{"formula": "Li6GeBr8", "sg": "Fm-3m", "xc": "r2SCAN+rVV10", "volume [Å³ per atom]": 22.0}
{"formula": "Sn3Mo4Te8Cl6", "sg": "P312", "xc": "r2SCAN+rVV10", "volume [Å³ per atom]": 28.9}
{"formula": "ThTe2", "sg": "P4/nmm", "xc": "r2SCAN+D4", "volume [Å³ per atom]": 32.4}
{"formula": "CsZrBrCl6", "sg": "P-1", "xc": "r2SCAN+rVV10", "volume [Å³ per atom]": 29.8}
{"formula": "Cs2CaH4", "sg": "I4/mmm", "xc": "r2SCAN", "volume [Å³ per atom]": 23.5}
{"formula": "Tl4HgI4Br2", "sg": "P4/mnc", "xc": "r2SCAN", "volume [Å³ per atom]": 36.9}
{"formula": "ThCoIn5", "sg": "P4/mmm", "xc": "r2SCAN", "volume [Å³ per atom]": 23.3}
{"formula": "TlBa2Br3F2", "sg": "I4/mmm", "xc": "r2SCAN+rVV10", "volume [Å³ per atom]": 29.1}
{"formula": "HgInF4", "sg": "P-1", "xc": "HSE06", "volume [Å³ per atom]": 19.4}
{"formula": "FeOsSi2", "sg": "Fm-3m", "xc": "r2SCAN", "volume [Å³ per atom]": 11.6}
{"formula": "Mg2SiTe4", "sg": "I-4", "xc": "r2SCAN+rVV10", "volume [Å³ per atom]": 32.2}
{"formula": "KN3", "sg": "P4/mmm", "xc": "r2SCAN", "volume [Å³ per atom]": 17.2, "measured": "KN3 (I4/mcm): volume = 16.62 Å³/atom (diffraction)"}